Calculated properties

| compound | space group | system | experiment | theory | remark | result |
|---|---|---|---|---|---|---|
| MnFeCo3Pd3 | P4mm | -0.8% biaxial strain in the (001) plane | - | RPBE | - | electronic density of states near the Fermi level (within about 0.2 eV) 0.957 states/eV per atom; degree of spin polarisation around EF -63.20 %; largest atomic spin magnetic moment 3.735 Bohr magnetons |
| orthorhombic TaMoZr2Si4 (tantalum molybdenum zirconium silicide) | Pmmm | at 2.5 GPa | - | DFT-PBE | - | electronic density of states near the Fermi level (within about 0.2 eV) 0.658 states/eV per atom |
| orthorhombic AuSSbSe | Amm2 | - | - | DFT-PBEsol | - | electronic density of states near the Fermi level (within about 0.2 eV) 0.241 states/eV per atom; mean carrier speed at the Fermi energy 8.132 10⁵ m/s |
| hexagonal AgCu2Sn intermetallic | P-6m2 | - | - | DFT-r2SCAN | - | electronic density of states near the Fermi level (within about 0.2 eV) 0.396 states/eV per atom; mean carrier speed at the Fermi energy 9.882 10⁵ m/s |
| hexagonal KTlIn2C2 (potassium thallium indium carbide) | P-6m2 | - | - | DFT-PBE | - | electronic density of states near the Fermi level (within about 0.2 eV) 0.225 states/eV per atom |
| trigonal ordered NaGaSe1.5Te0.5 | P3m1 | on the lattice of In2Ga2Se3Te | - | PBE+D3 | - | electronic density of states near the Fermi level (within about 0.2 eV) 0.840 states/eV per atom |
| monoclinic RuCo intermetallic | Cm | -1.5% uniaxial strain along [001] | - | DFT-PBE | - | electronic density of states near the Fermi level (within about 0.2 eV) 1.249 states/eV per atom; degree of spin polarisation around EF -2.56 %; largest atomic spin magnetic moment 0.813 Bohr magnetons |
| CsCl-type AlSc | - | - | - | DFT-r2SCAN | - | electronic density of states near the Fermi level (within about 0.2 eV) 0.370 states/eV per atom; mean carrier speed at the Fermi energy 5.032 10⁵ m/s; G_Hill 46.37 GPa; polycrystalline Young's modulus (Hill) 117.0 GPa; c11 99.58 GPa; c12 72.68 GPa |
| Cu2ZrP2 | P-3m1 | +2.4% uniaxial strain along [0001] | - | DFT-r2SCAN | - | electronic density of states near the Fermi level (within about 0.2 eV) 0.133 states/eV per atom |
| h-ZrRuP | P-62m | - | - | DFT-PBEsol | - | electronic density of states near the Fermi level (within about 0.2 eV) 0.627 states/eV per atom |
| tetragonal ordered CdS0.5Te0.5 | P4/mmm | - | - | DFT (LDA) | - | electronic density of states near the Fermi level (within about 0.2 eV) 0.266 states/eV per atom; mean carrier speed at the Fermi energy 4.798 10⁵ m/s |
| hexagonal MoReSe4 (molybdenum rhenium selenide) | P-6m2 | at 1.5 GPa | - | MS2 | - | electronic density of states near the Fermi level (within about 0.2 eV) 0.553 states/eV per atom |
| germanium | - | freestanding sheet | - | WC | - | electronic density of states near the Fermi level (within about 0.2 eV) 0.117 states/eV per atom |
| trigonal NbTa2O6 (niobium tantalum oxide) | P-3m1 | - | - | DFT-PBE | - | electronic density of states near the Fermi level (within about 0.2 eV) 0.553 states/eV per atom |
| TiVFe2 | P4/mmm | +1.2% uniaxial strain along [001] | - | DFT (LDA) | - | electronic density of states near the Fermi level (within about 0.2 eV) 1.065 states/eV per atom; mean carrier speed at the Fermi energy 2.201 10⁵ m/s; degree of spin polarisation around EF 41.06 %; largest atomic spin magnetic moment 0.361 Bohr magnetons |
| Sn2VSe6 (tin vanadium selenide) | - | freestanding sheet | - | DFT-r2SCAN | - | electronic density of states near the Fermi level (within about 0.2 eV) 0.368 states/eV per atom; degree of spin polarisation around EF 71.98 %; largest atomic spin magnetic moment 1.335 Bohr magnetons |
| TaWS2Se2 | P3m1 | -1.2% biaxial strain in the (0001) plane | - | PBE+D3(BJ) | - | electronic density of states near the Fermi level (within about 0.2 eV) 0.434 states/eV per atom; E_strain 4.568 meV per atom; mean in-plane stress σ∥ (positive = tensile) -3.097 GPa |
| L12 scandium trialuminide | Pm-3m | on the lattice of ScGa3 | - | LAK | - | electronic density of states near the Fermi level (within about 0.2 eV) 0.267 states/eV per atom |
| tetragonal Nb4N5 (niobium nitride) | I4/m | -4.5% biaxial strain in the (100) plane, other dimensions held | - | DFT (LDA) | - | electronic density of states near the Fermi level (within about 0.2 eV) 0.199 states/eV per atom |
| GeSi3C3Sn | P3m1 | -0.8% uniaxial strain along [11-20] | - | DFT (LDA) | - | electronic density of states near the Fermi level (within about 0.2 eV) 0.135 states/eV per atom |
| HfVSe4 | P2/m | -0.75% biaxial strain in the (100) plane | - | DFT-PBEsol | doubtful: the average over energy may be far from the value at the Fermi level itself, and can even change the other way | electronic density of states near the Fermi level (within about 0.2 eV) 0.449 states/eV per atom; degree of spin polarisation around EF 65.98 % |
| orthorhombic BaCCo2N | Fmmm | +3% biaxial strain in the (001) plane, other dimensions held | - | DFT-PBEsol | - | electronic density of states near the Fermi level (within about 0.2 eV) 0.577 states/eV per atom; E_strain 39.95 meV per atom; mean in-plane stress σ∥ (positive = tensile) 11.97 GPa |
| trigonal CrTiMoN3 (chromium titanium molybdenum nitride) | P3m1 | - | - | DFT-PBE | - | electronic density of states near the Fermi level (within about 0.2 eV) 0.460 states/eV per atom; degree of spin polarisation around EF -21.10 %; largest atomic spin magnetic moment 2.334 Bohr magnetons |
| monoclinic ZrTiWSi6 (zirconium titanium tungsten silicide) | P2 | +1.5% biaxial strain in the (001) plane | - | LAK | - | electronic density of states near the Fermi level (within about 0.2 eV) 0.241 states/eV per atom |
| monoclinic Au3CuSn4 intermetallic | C2/m | -1% biaxial strain in the (001) plane | - | DFT-r2SCAN | - | electronic density of states near the Fermi level (within about 0.2 eV) 0.319 states/eV per atom; E_strain 1.694 meV per atom; mean in-plane stress σ∥ (positive = tensile) -1.139 GPa |
| D03 Fe3Ga | - | - | ordered moment 1.7 μB (for Fe) | WC | - | electronic density of states near the Fermi level (within about 0.2 eV) 0.826 states/eV per atom; mean carrier speed at the Fermi energy 2.541 10⁵ m/s; degree of spin polarisation around EF -32.59 %; largest atomic spin magnetic moment 2.334 Bohr magnetons |
| nickeline (NiAs) | P63/mmc | +1.5% uniaxial strain along [11-20] | - | DFT-PBE | - | electronic density of states near the Fermi level (within about 0.2 eV) 0.610 states/eV per atom; E_strain 1.150 meV per atom; uniaxial tensile stress (negative in compression) 1.605 GPa |
| rhombohedral Na6ZnGa2 intermetallic | R-3m | - | - | DFT-PBEsol | - | electronic density of states near the Fermi level (within about 0.2 eV) 0.407 states/eV per atom |
| cubic ClF6Na2Pb | Fm-3m | - | - | DFT-r2SCAN | - | electronic density of states near the Fermi level (within about 0.2 eV) 0.841 states/eV per atom |
| InAlBi2 | P3m1 | - | - | PBE+D3(BJ) | doubtful | electronic density of states near the Fermi level (within about 0.2 eV) 0.037 states/eV per atom |
| ZrGeSi | F222 | on the lattice of TiGeSi | - | DFT (LDA) | - | electronic density of states near the Fermi level (within about 0.2 eV) 0.309 states/eV per atom |
| orthorhombic Pb2HgTe3 (lead mercury telluride) | Imm2 | - | - | r2SCAN+rVV10 | doubtful | electronic density of states near the Fermi level (within about 0.2 eV) 0.044 states/eV per atom |